{"compound": "2H-BaMnO3", "space_group": "P63/mmc", "system": "spins ferromagnetic", "lab value": "BaMnO3 (P63/mmc): ordered moment = 1.31 μB (for Mn, 1.7 K, neutron powder diffraction)", "method": "WC", "largest spin moment on one atom [μB]": 2.682}
{"compound": "AlAsIn₂Sb₂", "space_group": "P3m1", "method": "r2SCAN+rVV10", "calculated band gap [eV]": 0.00}